Calculated properties

Compound, Symmetry, System, Functional, Remark, Result, measured
anti-ThCr2Si2-type La2BiO2, -, -, r2SCAN+rVV10, -, formation energy per atom -2.96 eV per atom, -
Mg3ZnSe4, P-43m, neutral Zn vacancy, DFT (r2SCAN), -, net magnetic moment of the vacancy supercell relative to the pristine supercell 2 μ_B, -
La12Sb3PO28, C2/m, -, DD-r2SCANH with spin-orbit coupling, -, computed band gap Eg 5.30 eV, -
Ruddlesden-Popper Ba2ZrO4, -, start: r²SCAN, GW (G0W0@r2SCAN), -, computed band gap Eg 5.20 eV, -
AgScSe2 (10-14), "R3m, no. 160", -, DFT (r2SCAN), may be polar, γ_surf 0.47 J m-2, -
PtTe5, "P2/m, no. 10", -, DFT (r2SCAN), -, incompressibility 35 GPa, -
Pd3Pt2 (1 0 7), "I4/mmm, no. 139", -, DFT (r2SCAN), -, γ_surf 1.71 J m-2, -
Nb3Cr3N, Fd-3m, (331) surface, r2SCAN+rVV10, -, γ_surf 2.94 J m-2, -
orthorhombic perovskite SmFeO3, -, -, r2SCAN+U, 4f levels left out, computed minimum direct band gap 2.67 eV, optical gap = 2.06 eV
CrTi3V8O28, R-3, -, DFT (r2SCAN), -, shear modulus μ 37 GPa; elastic modulus 92 GPa, -
Bi2GeTe4, "R-3m, no. 166", -, hybrid DFT (HSE06), -, computed minimum direct band gap 0.83 eV, band gap = 0.18 eV
Ag2GaBS4, "I-4, no. 82", -, r2SCANh, -, computed band gap Eg 2.81 eV, -
ZrNbN, "P4/nmm, no. 129", -, DFT (r2SCAN), -, net magnetic moment μ 0.00 Bohr magnetons per atom, -
Bi3Te2S, "P-3m1, no. 164", -, DFT (r2SCAN), -, D_calc 7.52 g cm⁻³; energy relative to competing phases 53 meV/atom; cohesive energy 2.61 eV per atom, "density = 8.03 g/cm³ (sulphotsumoite, from X-ray cell)"
Sc2NiAl8 (1 1 2), "P4/mmm, no. 123", non-spin-polarized, DFT (r2SCAN), -, γ_surf 1.52 J m-2, -
NdH2Br, R-3m, -, r2SCAN+rVV10, -, formation energy per atom -1.25 eV per atom, -
K2NiF4-type Ba2PbO4, -, -, DFT (r2SCAN), -, D_calc 7.29 g cm⁻³; energy relative to competing phases -23 meV/atom; cohesive energy 4.82 eV per atom, density = 7.34 g/cm³ (tetragonal)
La2NiGa10, "I4/mmm, no. 139", -, r2SCAN+rVV10, -, incompressibility 85 GPa, -
MgZn2Te3, "Cc, no. 9", Cu(i), "r2SCAN+rVV10, against HSE06's band edges", -, "donor ionization energy ΔED from the conduction band edge 0.62 eV; acceptor ionisation energy (EA − EV) 1.96 eV; ionization energy of the deepest defect level, measured from the nearer band edge 0.62 eV", -
Ti7VO8(SO4)8, "P1, no. 1", -, HSEsol, -, computed band gap Eg 2.98 eV, -
ZnInAsTe, Pmn21, -, hybrid DFT (HSE06), -, computed band gap Eg 1.24 eV, -
Ac7Rh5, C2/m, -, DFT (r2SCAN), -, D_calc 9.45 g cm⁻³; energy relative to competing phases 11 meV/atom; cohesive energy 4.99 eV per atom; total density of states (TDOS) at EF 0.52 per eV per atom, -
verneite (Na2Ca3Al2F14), -, -, r2SCAN+rVV10, -, atomic volume 12.4 Å³/atom, volume = 12.85 Å³/atom (diffraction)
BaCa7Ta12O38, R3, -, DFT (r2SCAN), -, incompressibility 90 GPa, -
ScIrO4, "P2_1/c, no. 14", Cu(i), DFT (r2SCAN), may include the filling of a band, binding energy (BE) of one additional Cu atom -0.61 eV, -
BaB2Se6, "Cmce, no. 64", -, r2SCAN+rVV10, -, incompressibility 31 GPa, -
Mn3WS6 (11-23), "R3, no. 146", -, DFT (r2SCAN), "on the Mn2S3 side of (11−23), next to Mn and S", dissociative adsorption barrier of gas-phase H2 (r2SCAN) 0.796 eV; r2SCAN energy of H2 fragments coadsorbed on neighboring sites 0.36 eV; r2SCAN TS energy for H2 dissociation relative to the gas-phase molecule and clean surface 0.80 eV, -
GeSb4Se8, "F-43m, no. 216", "temperature: 300, carriers: electrons, doping: 19", DFT (r2SCAN), -, "AMSET electron mobility along the second-best axis at 300 K 145 cm2/V·s; Fröhlich scattering fraction for electrons in the impurity-free crystal at 300 K 98 %; Fröhlich scattering rate for electrons in the pristine material at 300 K 46.9 per ps; electron mobility at n = 10¹⁹ cm⁻³ and 300 K (AMSET) 324 cm2/V·s; electron conductivity σn at 300 K (10¹⁹ electrons/cm³, AMSET) 520 S/cm; n-type PF_max at 300 K (AMSET, best axis) 38.5 μW/(cm K²)", -
SrCu2O4, "P4/mnc, no. 128", -, DFT (r2SCAN), -, incompressibility 70 GPa, -
VCr2C2, Cmcm, -, DFT (PBEsol), -, shear modulus μ 119 GPa; elastic modulus 318 GPa, -
Co7NiSi16, "Fm-3m, no. 225", Co(i), DFT (r2SCAN), -, binding energy (BE) of one additional Co atom 0.37 eV; excess volume of the cell with one added Co atom over the pristine cell 3.3 Å^3; ΔM_tot of the cell on adding one Co atom 0.00 μ_B, -
MnPd5, "P-62m, no. 189", -, DFT (r2SCAN), -, atomic volume 15.0 Å³/atom, -